DFT results

crystal & symmetry & system & measured & functional & result \\
\hline
Mg$_{2}$NF & I4$_{1}$/amd & under an applied pressure of 5 GPa & - & HSE06 hybrid DFT & calculated min. direct gap 3.845 eV \\
magnesium orthogermanate & Imma & under an applied pressure of 4 GPa & Mg2GeO4 (spinel, Fd-3m): optical gap = 5.1 eV (film, spectroscopic ellipsometry) & HSE06 hybrid DFT & calculated min. direct gap 5.019 eV \\
STO & R-3 & biaxial ε$_{∥}$ = +1.5%, (10-10) plane & unstrained SrTiO3 (cubic perovskite, Pm-3m): smallest direct gap = 3.77 eV (single crystal, 300 K, spectroscopic ellipsometry) & HSE06 hybrid DFT & calculated min. direct gap 5.351 eV \\
CdH4O2Br2 & C2/m & on the lattice of MgH4O2Br2 & - & DSH & calculated min. direct gap 6.639 eV \\
barium orthovanadate & R-3m & biaxial ε$_{∥}$ = -0.5%, (0001) plane & unstrained Ba3V2O8 (rhombohedral, R-3m): optical gap = 4.0 eV (fundamental absorption boundary, optical absorption) & HSE06 hybrid DFT & calculated min. direct gap 5.662 eV; elastic strain energy 0.307 meV/atom; average in-plane stress (σ$_{xx}$ + σ$_{yy}$)/2 (tensile > 0) -0.620 GPa \\
rhombohedral BTO & R3m & - & BaTiO3 (tetragonal, P4mm): smallest direct gap = 3.13 eV (single crystal, 298 K, from k^2 extrapolation, optical absorption edge) & GW (G0W0@PBE) & calculated min. direct gap 4.064 eV \\
NaInZrSe$_{3}$ & P2$_{1}$/m & using the AgInZrSe$_{3}$ cell parameters & - & HSE06 hybrid DFT & calculated min. direct gap 1.242 eV \\
Na$_{5}$CuSb$_{2}$ & R-3m & - & - & GW (G0W0@PBE) & calculated min. direct gap 1.458 eV \\
InGa$_{2}$Al$_{3}$Sb$_{6}$ & P3m1 & under an applied pressure of 4 GPa & - & HSE06 hybrid DFT & calculated min. direct gap 1.019 eV \\
ordered AgCa$_{0.5}$Sr$_{0.5}$Cl$_{3}$ & R3 & - & - & DFT-LDA & calculated min. direct gap 2.225 eV \\
Ba$_{4}$Zr$_{3}$PbO$_{12}$ & Im-3m & uniaxially strained by +1.6% along [111] & - & r2SCANh & calculated min. direct gap 3.723 eV; elastic strain energy 2.588 meV/atom; uniaxial tensile stress (negative in compression) 3.459 GPa \\
InAlO$_{3}$ & R3m & under an applied pressure of 12 GPa & - & MS2 & calculated min. direct gap 3.174 eV \\
In$_{2}$GaSb$_{3}$ & Cmc2$_{1}$ & - & - & HSEsol & calculated min. direct gap 0.232 eV \\
Ba3Al2WO9 & P-3m1 & - & - & HSE06 hybrid DFT & calculated min. direct gap 3.950 eV \\
MgSnSe$_{2}$ & P-3m1 & - & - & DFT (PBEsol) & calculated min. direct gap 0.309 eV \\
Ba$_{2}$ZrGeO$_{6}$ & P4/mmm & - & - & AM05 & calculated min. direct gap 2.087 eV \\